First-principles data

K3TiBr7 [Cm] was studied in r²SCAN+rVV10, where its V/N equals 32.6 Å^3/atom.
VWAl intermetallic [Cmcm, no. 63] was studied in DFT-r2SCAN, where its imaginary part of the interband dielectric function at 3 eV equals 19 and its imaginary part of the interband dielectric function at 5 eV equals 13.
Within DFT-r2SCAN, SrPt2Si2 [P4/nmm] is found to have a shear modulus of 43.4 GPa, a modulus of elasticity of 117 GPa, a Poisson ratio of 0.34, a volumetric mass density of 9.68 g/cm^3, an incompressibility K of 125 GPa and a universal anisotropy factor A_U of 1.7.
Within DFT-r2SCAN, BaZn2(BO3)2 [P-1] is found to have a computed lowest direct bandgap of 4.25 eV.
the calcium lanthanum gallium germanide CaLaGaGe [Amm2, no. 38] was studied in DFT-r2SCAN, where its V/N equals 26.5 Å^3/atom.
Within DFT-r2SCAN, NbNiIr [P63/mmc] is found to have a volume-normalised absorption cross-section of a small spherical particle in water over 400–700 nm of 7.0 μm²/μm³ and a volume-normalised absorption cross-section of a small spherical particle in water over 700–1350 nm of 3.8 μm²/μm³.
Within DFT-HSE06, C15H9I2N [P-1, no. 2] is found to have a computed VBM–CBM gap of 3.54 eV.
Fe2ZrGa intermetallic [Pmma, no. 51] was studied in DFT-r2SCAN, where its ΔE_f equals -0.26 eV per atom.
Th2CoB10 [Pbam] was studied in DFT-r2SCAN, where its V_zz(Th) equals 7.42 ×10²¹ V/m², its EFG asymmetry parameter η at the Th site equals 0.17, its size of the Th NMR quadrupolar coupling C_Q equals 558 MHz, its highest ν_NQR(Th) equals 166 MHz, its V_zz(Co) equals -4.06 ×10²¹ V/m² and its EFG asymmetry parameter η at the Co site equals 0.72.
ScMg3Pd2 [Fd-3m] was studied in DFT-r2SCAN, where its imaginary part of the interband dielectric function at 0.5 eV equals 80, its imaginary part of the interband dielectric function at 0.75 eV equals 35, its imaginary part of the interband dielectric function at 1 eV equals 29, its imaginary part of the interband dielectric function at 1.25 eV equals 28, its imaginary part of the interband dielectric function at 1.5 eV equals 26 and its imaginary part of the interband dielectric function at 2 eV equals 19.
Within r²SCAN+rVV10, C16H15CdClN2O2S [P-1, no. 2] is found to have a formation energy relative to the convex hull of 221 meV per atom, an E_coh of 4.90 eV per atom and a volumetric mass density of 1.82 g/cm^3.
Within r²SCAN+rVV10, NaTl3Th2Se6 [C2/m] is found to have a size of the Th NMR quadrupolar coupling C_Q of 804 MHz and a highest ν_NQR(Th) of 234 MHz.
H4LiNO4S [Pna2_1, no. 33] was studied in DFT-r2SCAN, where its V/N equals 9.5 Å^3/atom. When H4LiNO4S (Pca21) is measured, the volume is 9.91 Å³/atom (300 K, diffraction).
D03 YMg3 [Fm-3m] was studied in DFT-r2SCAN, where its plasma frequency equals 4.66 eV, its root-mean-square Fermi velocity equals 6.78 ×10⁵ m/s and its ρ·λ equals 15.5 ×10⁻¹⁶ Ω m².
Within r²SCAN+U+rVV10, Br6Ge2V [C2/m, no. 12] is found to have a ΔE_f of -0.76 eV per atom.
the zinc beryllium selenide ZnBeSe2 [Cm, no. 8] was studied in DFT-r2SCAN, where its shear modulus equals 40.8 GPa, its modulus of elasticity equals 103 GPa, its Poisson ratio equals 0.26, its volumetric mass density equals 4.87 g/cm^3, its incompressibility K equals 71.7 GPa and its universal anisotropy factor A_U equals 0.53.